Calculated properties

ZnCdAl4O8 (space group F-43m, #216) by rSCAN => computed bandgap 3.91 eV
GeSi5N8 (space group Pm, #6) by GFN1-xTB (tight binding) => computed bandgap 3.91 eV
Sb2SeTe2, atomically thin sheet by WC => computed bandgap 0.68 eV
Ag2TaNbO6 (space group R3, #146) by HSE06@PBE => computed bandgap 3.67 eV
Pb2HgCl6 (space group I4/mmm, #139) by HSE06 => computed bandgap 1.73 eV
InGaO3 (space group R32, #155), -1.5% biaxial strain parallel to (0001) by HSE06@PBE => computed bandgap 3.03 eV; vs measured: unstrained InGaO3 (β-Ga2O3 type, C2/m): band gap 3.3 eV (approximate)
Sc2GaAlO6 (space group Cm) by PBE0 => computed bandgap 6.06 eV
K3TaNb2O9 (space group Amm2), +3% biaxial strain in the (100) plane by PBE0@PBE => computed bandgap 5.00 eV
WMoO6 (space group P2_1, #4), +1% biaxial strain parallel to (001) by PBE0@PBE => computed bandgap 3.47 eV
Zr2VWMn4 (space group R-3m, #166) by revPBE => computed bandgap 0.00 eV
Ge4SSe2Te (space group Pm), -3% uniaxial strain along [010] by PBE0@PBE => computed bandgap 1.53 eV
SiSn (space group Pmma, #51), +0.75% biaxial strain parallel to (001) by RPBE => computed bandgap 0.00 eV
rutile SnO2 by GW (G0W0@PBE) => computed bandgap 2.32 eV; vs measured: band gap 3.5 eV (n-type electrode)
RuTeSe (space group Pmn2_1, #31) by GW (G0W0@PBE) => computed bandgap 0.90 eV
Ga5AlAs6 (space group Cm, #8), biaxially strained by +1.5% in the (001) plane, cell otherwise fixed by HSE06@PBE (remark: doubtful: a single step from semilocal orbitals may not be sound here) => computed bandgap 0.70 eV
Pb6SeS2Te3 (space group P31m, #157) by HSEsol => computed bandgap 1.33 eV
FeMoSi2 (space group P2_1, #4), shear strain of +1.5% between the [010] and [100] directions by PBE => computed bandgap 0.00 eV
ScBiAl2O6 (space group R3), -1.6% uniaxial strain along [1-100] by PBE => computed bandgap 3.01 eV
Hf5C5O2 (space group C2/m, #12) by r2SCAN => computed bandgap 0.00 eV
GaAlAsP (space group Pmm2, #25), pressure: 1.5 GPa by B3LYP => computed bandgap 2.50 eV
Mg2SnBr6, atomically thin sheet, biaxially strained in plane by +3% by HSE06@PBE => computed bandgap 3.71 eV
InAlP2 (space group P-4m2, #115), uniaxial strain ε = -0.5% along [110] by PBEsol => computed bandgap 1.47 eV; vs measured: Al0.5In0.5P (alloy, F-43m): smallest direct gap 2.69 eV (film, 5 K)
PbB2CGe (space group Ima2, #46), pressure: 12 GPa by r2SCAN => computed bandgap 0.00 eV
HfSSe (space group P2_1/m, #11), uniaxial strain ε = +1.6% along [001] by LDA => computed bandgap 0.34 eV